Simulation summary

Calculations on HgZnTe2 [P-4m2] with PBE yield an a-axis lattice constant of 4.523 Å, a cell parameter along the c axis of 6.457 Å, a density of 6.552 g/cm3 and an average nearest-neighbour interatomic distance of 2.740 Å.

Calculations on Li12Mn4SO11 [Amm2] with PBEsol (remark: not the ground state) yield an a-axis lattice constant of 3.557 Å, a cell length b of 12.78 Å, a cell parameter along the c axis of 12.90 Å, a density of 2.896 g/cm3, an average nearest-neighbour interatomic distance of 1.891 Å and a distance from sulfur to the closest atom in its first coordination shell of 2.191 Å.

With PBE, we obtain for CrCoO$_4$ [Cmcm] (+1.6% isotropic strain within the (010) plane) an a-axis lattice constant of 5.652 Å, a cell length b of 8.197 Å, a cell parameter along the c axis of 6.238 Å, a density of 4.020 g/cm3, an average nearest-neighbour interatomic distance of 1.720 Å and a distance from chromium to the closest atom in its first coordination shell of 1.639 Å. Measurements on CrCoO4 (Cmcm) find a = 5.524, b = 8.308, c = 6.234 Å (diffraction, on the paper's own axes). Measurements on unstrained CrCoO4 (phase not stated) find a density of 4 g/cm³ (298 K).

Calculations on Bi$_2$Sn$_2$Ni$_3$ [C2/m] (+1.5% isotropic strain within the (001) plane) with r²SCAN yield an a-axis lattice constant of 12.68 Å, a cell length b of 4.165 Å, a cell parameter along the c axis of 5.416 Å, a density of 10.06 g/cm3, an average nearest-neighbour interatomic distance of 2.667 Å and a distance from tin to the closest atom in its first coordination shell of 2.662 Å.

Calculations on FePd6Au [P4/mmm] (+0.5% biaxial strain in the (110) plane) with PBE yield an a-axis lattice constant of 3.951 Å, a cell parameter along the c axis of 7.881 Å, a density of 12.03 g/cm3, an average nearest-neighbour interatomic distance of 2.738 Å, a distance from palladium to the closest atom in its first coordination shell of 2.723 Å and a longest Pd–X distance (X = first-shell neighbor) of 2.859 Å.

With PBEsol, we obtain for BiFeSrPbO$_6$ [F$\bar{4}$3m] (at p = 9 GPa) (remark: not the ground state) an a-axis lattice constant of 7.964 Å, a density of 8.622 g/cm3, an average nearest-neighbour interatomic distance of 2.065 Å, a distance from strontium to the closest atom in its first coordination shell of 2.820 Å, a longest Sr–X distance (X = first-shell neighbor) of 2.820 Å and a relative volume variation of -5.919 %.

Calculations on SnGe9 [Imm2] (-3% biaxial strain in the (100) plane) with r²SCAN yield an a-axis lattice constant of 4.141 Å, a cell length b of 19.78 Å, a cell parameter along the c axis of 5.591 Å, a density of 5.601 g/cm3, an average nearest-neighbour interatomic distance of 2.424 Å and a distance from tin to the closest atom in its first coordination shell of 2.568 Å.

Calculations on NiRuSi$_2$ [P2$_1$] (-0.8% [001] uniaxial strain) with PBEsol yield an a-axis lattice constant of 4.569 Å, a cell length b of 4.616 Å, a cell parameter along the c axis of 4.523 Å, a density of 7.516 g/cm3, an average nearest-neighbour interatomic distance of 2.362 Å and a distance from silicon to the closest atom in its first coordination shell of 2.342 Å.

Calculations on Ga6P2NAs3 [P31m] with PBE yield an a-axis lattice constant of 6.670 Å, a cell parameter along the c axis of 6.342 Å, a density of 4.886 g/cm3 and an average nearest-neighbour interatomic distance of 2.243 Å.

With PBEsol, we obtain for Zn$_2$NiLa [Cmmm] an a-axis lattice constant of 4.145 Å, a cell length b of 18.19 Å, a cell parameter along the c axis of 3.975 Å, a density of 7.277 g/cm3, an average nearest-neighbour interatomic distance of 2.606 Å and a distance from lanthanum to the closest atom in its first coordination shell of 3.098 Å.

With PBEsol, we obtain for BiCuCs$_2$Cl$_6$ [Fm$\bar{3}$m] (at p = 4 GPa) an a-axis lattice constant of 10.06 Å, a density of 4.898 g/cm3 and an average nearest-neighbour interatomic distance of 2.639 Å.

Calculations on Co$_2$Nb [Fd$\bar{3}$m] with PBEsol yield an a-axis lattice constant of 6.645 Å, a density of 9.541 g/cm3 and an average nearest-neighbour interatomic distance of 2.485 Å. In the lab, it shows a = 6.778 Å (293 K, X-ray powder diffraction with Si internal standard).

Calculations on PtNi7Ge2Si6 [Pm] (+2.4% biaxial strain in the (010) plane) with PBEsol yield an a-axis lattice constant of 5.349 Å, a cell length b of 3.275 Å, a cell parameter along the c axis of 11.63 Å, a density of 7.493 g/cm3, an average nearest-neighbour interatomic distance of 2.310 Å and a distance from silicon to the closest atom in its first coordination shell of 2.248 Å.

Calculations on CuPbO$_2$ [P4/nmm] (-1.6% isotropic strain within the (001) plane) with rev-vdW-DF2 yield an a-axis lattice constant of 3.800 Å, a cell parameter along the c axis of 8.675 Å, a density of 8.026 g/cm3, an average nearest-neighbour interatomic distance of 2.033 Å, a distance from lead to the closest atom in its first coordination shell of 2.311 Å and a longest Pb–X distance (X = first-shell neighbor) of 2.311 Å.

With PBE+D3(BJ), we obtain for ordered WS$_{0.5}$Se$_{1.5}$ [P3m1] (+1.5% isotropic strain within the (0001) plane) an a-axis lattice constant of 3.296 Å, a cell parameter along the c axis of 12.55 Å, a density of 8.949 g/cm3, an average nearest-neighbour interatomic distance of 2.504 Å, a distance from sulfur to the closest atom in its first coordination shell of 2.431 Å and a longest S–X distance (X = first-shell neighbor) of 2.431 Å.

With PBE, we obtain for Ru$_2$TaTi [Pmma] an a-axis lattice constant of 4.437 Å, a cell length b of 3.087 Å, a cell parameter along the c axis of 8.927 Å, a density of 11.71 g/cm3 and an average nearest-neighbour interatomic distance of 2.661 Å.